Compound	Space group	Method	Result	observed
Au2Bi2Si	P21/m	PET-OMAD-S (machine-learned potential)	shear modulus (VRH average) 7.76 GPa; VRH Young's modulus 22.20 GPa; highest phonon frequency at q = 0 for the cell used in the calculation 333.5 cm-1; Voigt-Reuss-Hill Poisson ratio ν_VRH 0.431; polycrystalline longitudinal elastic wave velocity vl 2.355 km/s; vt (polycrystal) 0.818 km/s	-
Li2S2SiTe2Zn	C2	PET-OMat-S (machine-learned potential)	shear modulus (VRH average) 18.77 GPa; VRH Young's modulus 48.05 GPa; Voigt-Reuss-Hill Poisson ratio ν_VRH 0.280; polycrystalline longitudinal elastic wave velocity vl 4.066 km/s; vt (polycrystal) 2.247 km/s; elastic Debye temperature θD 259.0 K	-
Fe7Pd	Im-3m	SevenNet-0 (machine-learned potential)	shear modulus (VRH average) 58.34 GPa; VRH Young's modulus 158.4 GPa; c11 208.9 GPa; c12 172.9 GPa; c44 121.2 GPa; Voigt-Reuss-Hill Poisson ratio ν_VRH 0.357	-
Br6PbRbSb	P312	PET-MAD-S 1.6 (machine-learned potential)	shear modulus (VRH average) 3.31 GPa; VRH Young's modulus 8.99 GPa; c11 20.26 GPa; c12 14.85 GPa; c13 8.19 GPa; c33 9.07 GPa	-
AlPSSe3	P1	MACE-MPA-0+D3(BJ) (machine-learned potential)	shear modulus (VRH average) 14.18 GPa; VRH Young's modulus 36.28 GPa; Voigt-Reuss-Hill Poisson ratio ν_VRH 0.279; polycrystalline longitudinal elastic wave velocity vl 3.542 km/s; vt (polycrystal) 1.960 km/s; elastic Debye temperature θD 223.8 K	-
As4SiSnZn2	I-42m	LDA	shear modulus (VRH average) 39.81 GPa; VRH Young's modulus 100.9 GPa; c11 108.1 GPa; c12 53.29 GPa; c13 54.19 GPa; c33 109.8 GPa	-
In2GaAl2As5	I-4m2	PET-MAD-S 1.6 (machine-learned potential)	shear modulus (VRH average) 33.50 GPa; VRH Young's modulus 85.12 GPa; c11 113.0 GPa; c12 25.15 GPa; c13 46.94 GPa; c33 92.60 GPa	-
Mo2NZr	P4/nmm	PET-OMAD-S (machine-learned potential)	shear modulus (VRH average) 117.9 GPa; VRH Young's modulus 305.1 GPa; c11 407.7 GPa; c12 175.7 GPa; c13 155.6 GPa; c33 434.1 GPa	-
AlAsB3N3	R3m	GFN1-xTB (tight binding)	shear modulus (VRH average) 84.81 GPa; VRH Young's modulus 223.9 GPa; c11 346.6 GPa; c12 144.6 GPa; c13 95.78 GPa	-
2H-gold	-	PET-OMAD-S (machine-learned potential)	shear modulus (VRH average) 26.12 GPa; VRH Young's modulus 74.35 GPa; ΔE vs. FCC 5.08 meV atom⁻¹; Voigt-Reuss-Hill Poisson ratio ν_VRH 0.423; polycrystalline longitudinal elastic wave velocity vl 3.189 km/s; vt (polycrystal) 1.164 km/s	Au (Fm-3m): shear modulus 27 GPa, Poisson's ratio 0.42, transverse speed of sound 1.2 km/s (polycrystal, 295 K); Au (fcc, Fm-3m): Young's modulus 81 GPa (293 K); Au (phase not stated): longitudinal speed of sound 3.24 km/s (bulk (plate) velocity)
Al5GaP6	C222	r2SCAN	shear modulus (VRH average) 53.05 GPa; VRH Young's modulus 133.2 GPa; Voigt-Reuss-Hill Poisson ratio ν_VRH 0.255; theoretical Vickers hardness (Hv, empirical model) 8.011 GPa; polycrystalline longitudinal elastic wave velocity vl 7.817 km/s	-
CaLaPd2As2	P-3m1	PBEsol	shear modulus (VRH average) 35.78 GPa; VRH Young's modulus 94.30 GPa; c11 177.7 GPa; c12 109.0 GPa; c13 43.13 GPa; c33 98.21 GPa	-